At the PBEsol level, Au₂GeS₃ [Cc, #9] shows a volume per atom of 21.6 Å3/atom.
At the MACE-MPA-0 (machine-learned potential) level, GdLuO3 [P3m1] shows a formation energy per atom of -3.66 eV per atom.
At the PBE0 level, Mn2P2S3Se3 [Cm] (-1.5% biaxial strain in the (001) plane) shows a total magnetic moment per atom of 0.00 μB per atom.
According to PBEsol, HfZr2TiO8 [Pm] (+3% biaxial strain in the (001) plane, other dimensions held) has a hole conductivity effective mass (directional harmonic mean) of 2.857 m0, an energy difference ΔE with respect to the unstrained lattice of 27.33 meV/atom and a mean biaxial stress (tension positive) of 7.173 GPa.
At the PET-OMat-S (machine-learned potential) level, CrB-type CaSi (8 GPa) shows a volume per atom of 21.1 Å3/atom. As measured, CaSi (Cmcm) at ambient pressure has a volume of 24.22 Å³/atom (diffraction).
According to PBEsol+SOC, Ga₄N₃Sb [P3m1, #156] has a density of states within about 0.2 eV of the Fermi energy of 0.136 states/eV per atom.
At the r2SCAN level, tetragonal TlInTe2 [I4/mcm] shows a volumetric mass density of 6.994 g/cm³, a ⟨dNN⟩ of 3.034 Å, a unit cell dimension a of 8.657 Å, a lattice constant c of 7.279 Å and an avg. NN distance at the Te site (2 neighbors) of 2.832 Å. Experimentally, TlInTe2 (I4/mcm) has a = 8.494 Å.
At the PBE level, a sheet of sodium niobium chloride NaNbCl₆ (in-plane strain: -1.5%, biaxial) shows a conduction band minimum below the vacuum level of 5.36 eV.
At the LDA level, Mn₂SeTe [P-6m2, #187] (-0.5% biaxial strain parallel to (11-20)) (remark: doubtful) shows a density of states within about 0.2 eV of the Fermi energy of 0.165 states/eV per atom.
At the PET-OMat-S+D3(BJ) (machine-learned potential) level, GaBP₂ [R3m, #160] (-4.5% biaxial strain parallel to (0001)) shows a volume per atom of 14.5 Å3/atom.
At the PBE+D3 level, Ga₂SeS [P6₃mc, #186] (-2% uniaxial deformation along [1-100]) shows a hole conductivity effective mass (directional harmonic mean) of 0.326 m0, an energy difference ΔE with respect to the unstrained lattice of 2.595 meV/atom and a uniaxial stress σ (positive in tension) of -1.730 GPa.
According to PBE+rVV10L, Ta [Im-3m, #229] has an incompressibility of 201 GPa. In the lab, it shows a bulk modulus of 194 GPa (isothermal, pressure derivative fixed from ultrasonics, diamond anvil cell XRD).